Mo6RhGa in Pm-3 / PET-OMat-S (machine-learned potential) / heat of formation -0.1 eV/atom
tetragonal RuWHf<sub>4</sub> in P4/mmm, No. 123 / MACE-MPA-0 (machine-learned potential) / volume 19 Å³/atom
lautite (CuAsS) / DFT-PBEsol / volume 19 Å³/atom; vs lab value: volume = 19.35 Å³/atom (298 K, diffraction)
tetragonal Pt<sub>2</sub>Rh in I4/mmm, No. 139 / MS-B86bl / calculated band gap 0.0 eV
tetragonal Sr<sub>2</sub>SiGeO<sub>6</sub> in P4/mmm, No. 123, 1 + 1 superlattice / rigid-ion Morse (force field) / volume 11 Å³/atom
SnPbSe<sub>2</sub>, two-dimensional structure, two layers, turned 180°, Pb over a deeper Se / DFT-r2SCAN (remark: doubtful) / E<sub>vac</sub> − E<sub>F</sub> 5.4 eV
ZnGa2Se2S2 in Cmm2, 1 + 1 superlattice / DFT-HSE06 / calculated band gap 2.3 eV
Ge2 Nb1 Ru3 V1 in R3m, 1 + 1 superlattice / DFT-HSE06 / calculated band gap 0.7 eV
orthorhombic Zn<sub>4</sub>Eu<sub>2</sub>Si<sub>3</sub>Ge in Amm2, No. 38 / DFT-r2SCAN / heat of formation -0.4 eV/atom
Te<sub>2</sub>As<sub>2</sub>S, two-dimensional structure / rVV10 / ionization energy 5.2 eV
K2ScInO4 in P-6m2, 2 + 2 superlattice / DFT-HSE06 / optical absorption threshold at 10 per micron 6.009 eV / reflectivity at 589 nm 8.587 % / index of refraction at 589 nm 1.829 / extinction coefficient κ (λ = 589 nm) 0.000 / index of refraction at 193 nm 2.319 / extinction coefficient κ (λ = 193 nm) 0.344
tetragonal In<sub>3</sub>AuLa in I4mm, No. 107 / DFT-PBEsol / C33 103.5 GPa / C44 33.25 GPa / ν<sub>H</sub> 0.339 / longitudinal wave velocity of the polycrystalline aggregate 3.458 km s⁻¹ / speed of sound (shear waves, polycrystal) 1.705 km s⁻¹ / Debye temperature from elastic wave velocities 195.6 K